Simulation summary

formula	symmetry	experiment	functional	formation energy [eV/atom]
VO$_2$F	Cc	-	r²SCAN	-2.64
RbYbS2	R-3m	-	r2SCAN+rVV10	-1.94
NaSbF6	Fm-3m	formation enthalpy = -2060 kJ/mol (298 K)	r²SCAN	-2.72
Rb2MnS2	Ibam	-	r2SCAN+rVV10	-1.34
Ag$_2$TeO$_5$	Cc	-	r²SCAN	-0.56
LiZn(CO$_3$)(OH)	Pmn2$_1$	-	r²SCAN	-1.66
Zn$_2$Si$_2$As$_3$P	C2	-	r²SCAN	-0.31
CsMoO$_2$F$_3$	Imma	-	r²SCAN	-2.71
Hg$_2$ZnTe$_3$	Cc	-	r2SCAN+rVV10	-0.28
ordered Mg$_{0.2}$Zn$_{0.8}$S	P3m1	-	r²SCAN	-1.10
BaAgNiF$_6$	C2	-	r2SCAN+U	-2.57
SrI$_2$·H$_2$O	Pnma	formation enthalpy = -212.2 kcal/mol for SrI2(H2O)1 (single crystal, 298 K)	r²SCAN	-1.54
CaNiF$_5$	C2/c	-	r2SCAN+U	-2.89
LaCo$_2$As$_2$	I4/mmm	-	r²SCAN	-0.76
UCuPO	P4/nmm	-	r²SCAN	-1.86
cubic perovskite lanthanum chromite	-	LaCrO3 (Pnma): formation enthalpy = -1536 kJ/mol, or -3.184 eV/atom (298.15 K, from solid-state cell emf measured at 875-1175 K)	r2SCAN+U	-3.16
Zn$_2$SnGeN$_4$	I-4	-	r²SCAN	-0.20
ordered GeSe$_{0.2}$S$_{0.8}$	C2/m	-	r²SCAN	-0.13
Ag$_2$FeF$_5$	Immm	-	r2SCAN+U	-1.93
K2NiF4-type Sr$_2$RuO$_4$	-	-	r²SCAN	-2.35
NaCl	-	formation enthalpy = -411 kJ/mol (298 K, thermochemical table)	r²SCAN	-2.10
PbV$_2$O$_6$	C2/m	PbV2O6 (Pnma): formation enthalpy = -1842 kJ/mol, or -2.121 eV/atom (room-temperature solution calorimetry)	r2SCAN+rVV10	-2.33
YBO$_3$	Cmcm	-	r²SCAN	-3.38
InTeSe	P2$_1$/c	-	r2SCAN+rVV10	-0.39